* monoclinic InCr5S8 (C2/m, #12): GGA-PBEsol volume 17.5 Å^3/atom
* monoclinic Hg2SiGe2 (Cm, #8): GGA-PBEsol E_form 0.22 eV per atom
* Fe3Pt12Cu (P4/mmm): GGA-PBEsol (remark: not the ground state) total magnetic moment per atom 0.77 Bohr magnetons per atom
* CdI2-type nickel dioxide, +0.8% [1-100] uniaxial strain: rVV10 (remark: doubtful: it relaxed to a cell whose proportions differ from the given one's by over 8%) average electron effective mass 0.74 m_0
* monoclinic Pt2MoTeSe5 (Cm, #8): HSE06 hybrid DFT (remark: doubtful: it includes the strain energy of another functional's geometry) E_form -0.34 eV per atom
* cubic trinickel silicide (Pm-3m, #221): PET-OMAD-S (machine-learned potential) volume 10.4 Å^3/atom
* hexagonal ordered Ta0.5Nb0.5C (P-6m2, #187), pressure: 20 GPa: r2SCAN meta-GGA (remark: without LO-TO splitting) highest-frequency Γ mode without LO–TO splitting 794 1/cm
* monoclinic C18H10Cl2O2S2 (P21/c, #14): DFT-LDA average electron effective mass 0.84 m_0
* davemaoite (calcium metasilicate) (Pm-3m, #221), -4.5% [001] uniaxial strain: PBEsol+D3 volume 8.9 Å^3/atom [expt.: unstrained CaSiO3 (P-1): volume = 12.56 Å³/atom (diffraction)]
* cubic Fe3As (Pm-3m, #221): DFT-LDA density of states within about 0.2 eV of the Fermi energy 1.357 states/eV per atom, mean carrier speed at the Fermi energy 2.274 10⁵ m/s, spin polarisation near the Fermi level -21.59 %, maximum local spin moment 2.337 μB
* SnGe3O8 (C2/m), +2% uniaxial strain along [100]: rigid-ion Morse (force field) volume 10.1 Å^3/atom
* Hg3STe2 (C2), C2 order with 38% unlike pairs: r2SCANh calculated E_gap 1.62 eV
* hexagonal Ni3O (P6322, #182): GGA-PBEsol density of states within about 0.2 eV of the Fermi energy 1.381 states/eV per atom, spin polarisation near the Fermi level 3.99 %, maximum local spin moment 0.294 μB
* monoclinic CaPtP6 (C2/m, #12): PET-OMat-S (machine-learned potential) E_form -0.44 eV per atom
* orthorhombic Ba2RhPdSn4 (Amm2, #38): PET-OMat-S (machine-learned potential) lowest ω_opt(Γ) (< 0 if imaginary) 50.58 1/cm
* triclinic C5H4N2O3Se2 (P-1, #2), pressure: 1.5 GPa: r2SCAN+rVV10 volume 10.7 Å^3/atom
* orthorhombic CoCu4Al7 (Cmm2, #35), pressure: 8 GPa: EAM (force field) volume 14.1 Å^3/atom
* triclinic PbBiAsSe5 (P-1, #2): r2SCAN meta-GGA volume 29.5 Å^3/atom
* orthorhombic mercury tetraborate (Cmcm, #63): GGA-PBEsol εs 9.6
* hexagonal Lu3NiGa2Al3 (P-62m, #189): TM density of states within about 0.2 eV of the Fermi energy 0.270 states/eV per atom
* cubic LiTiPtGa (F-43m, #216): DFT-LDA average electron effective mass 0.73 m_0
* rhombohedral Nb7Rh6 (R-3m, #166): GGA-PBEsol density of states within about 0.4 eV of the Fermi energy 0.882 states/eV per atom
* tetragonal TiNiCo2 (P4/mmm, #123): PBEsol+SOC density of states within about 0.2 eV of the Fermi energy 0.964 states/eV per atom, maximum local spin moment 0.873 μB, max. abs. orbital moment on a single atom 0.048 μB
* Li2MnSiSe4 (I-42m), +2.25% biaxial strain in the (001) plane, other dimensions held: HSE06 hybrid DFT average nearest-neighbor distance ⟨dNN⟩ 2.405 Å, shortest Mn–neighbor distance in the first coordination shell 2.633 Å, longest Mn bond length in the first coordination shell 2.633 Å